PbZnSeTe in #160 by LDA (remark: doubtful: the cell is unstable against strain in DFT) → C11 51.40 GPa, C12 34.67 GPa, C13 30.68 GPa, C33 59.08 GPa, C44 -19.85 GPa
calcite-type cadmium carbonate, ε_biax = +0.75% in the (10-10) plane by r²SCAN → cell volume per atom 11.7 Å³ per atom; vs measured: unstrained CdCO3 (R-3c): volume 11.39 Å³/atom (diffraction)
Ga4Al2SbPAs4 in C2, -1% biaxial strain in the (001) plane by PBEsol → lattice constant a 5.655 Å, cell length b 16.91 Å, c-axis lattice parameter 5.768 Å, calculated density 4.729 g/cc, mean nearest-neighbor separation 2.436 Å, distance from gallium to the closest atom in its first coordination shell 2.392 Å
Na2Ag2SeTe in #99 by HSE06@PBE → calculated band gap 0.95 eV
BaCaTi2O6 in #123, ε_biax = -2.4% in the (110) plane by PW91 → calculated band gap 1.78 eV
Ba2SrO3 in #164, 3 GPa by HSE06@PBE → calculated lowest direct bandgap 3.860 eV
PtSe2, sheet by PBE → effective mass of electrons 0.29 m_e
cubic perovskite BTO, optimized at 4 GPa from an initial Imma geometry by PBEsol → calculated density 6.322 g/cc, mean nearest-neighbor separation 2.134 Å, shortest interatomic distance involving Ti 1.971 Å; vs measured: BaTiO3 (cubic, Pm-3m) at ambient pressure: density 6.02 g/cm³
wurtzite gallium antimonide in #186, ε_biax = -2% in the (10-10) plane by PBEsol → cell volume per atom 27.7 Å³ per atom
Li3Ag3Sn2 in #25 by PET-OMAD-S (machine-learned potential) → lowest zone-centre optic mode frequency (negative when imaginary) 76.97 cm-1
Ag4PdNiSn2 in #6, ε_biax = +2% in the (001) plane by PBEsol → DOS within ~0.2 eV of EF 0.405 states/eV per atom, energy difference ΔE with respect to the unstrained lattice 4.158 meV per atom, average in-plane normal stress (+ tensile, − compressive) 2.846 GPa
CoPt2Fe in Pmmm by PBE → calculated density 15.22 g/cc, mean nearest-neighbor separation 2.676 Å, lattice constant a 2.710 Å, cell length b 3.739 Å, c-axis lattice parameter 5.438 Å, mean distance d_avg of the 12 nearest atoms from the Fe site 2.696 Å